Calculated properties

According to GW (G₀W₀@PBE), HfTiO4 (I-4m2) (-1.2% biaxial strain in the (001) plane) has a calculated bandgap energy of 4.13 eV. Experiment gives HfTiO4 (orthorhombic, Pbcn) an optical gap of 3.42 eV (film, as deposited, indirect allowed transition, XPS Hf:Ti 0.48:0.52, optical absorption). At the DFT-HSE06 level, trigonal AlScYN$_3$ (No. 156) shows a calculated bandgap energy of 1.27 eV. According to DFT (LDA), GeSc2Se2Te2 (R-3m) (at 4 GPa) has a calculated bandgap energy of 0.00 eV. At the DFT-PBEsol level, tetragonal MgCu$_3$PdV$_3$ (No. 99) (biaxial ε$_∥$ = -1.2%, (001) plane) shows a calculated bandgap energy of 0.00 eV. At the HSEsol level, Cu2ZnSnS4 (I-4) shows a calculated bandgap energy of 1.24 eV. At the HSE06@PBE level, orthorhombic Al$_2$AsSbO$_8$ (No. 16) (cell parameters taken from Al$_2$AsPO$_8$) shows a calculated bandgap energy of 4.61 eV. According to HSE06@PBE, an isolated sheet of BiInSTe$_2$ has a calculated bandgap energy of 1.06 eV. At the DFT-PBE level, C15 CaNi2 (Fd-3m) (+2.4% biaxial strain in the (001) plane) shows a calculated bandgap energy of 0.00 eV. In the lab, unstrained CaNi2 (Fd-3m) shows a band gap of 0 eV (a metal, no gap). At the DFT-PBEsol level, ThAu2 (P6/mmm) (at 1.5 GPa) shows a calculated bandgap energy of 0.00 eV. According to HSE06@PBE, trigonal PbSiC$_2$ (No. 156) (P3m1 ordering, 38% unlike pairs) has a calculated bandgap energy of 0.99 eV. At the LAK level, NbW3Se8 (Pmm2) (-3% uniaxial strain along [100]) shows a calculated bandgap energy of 0.00 eV. According to DFT-PBEsol, SnZnO2 (P4mm) has a calculated bandgap energy of 1.37 eV.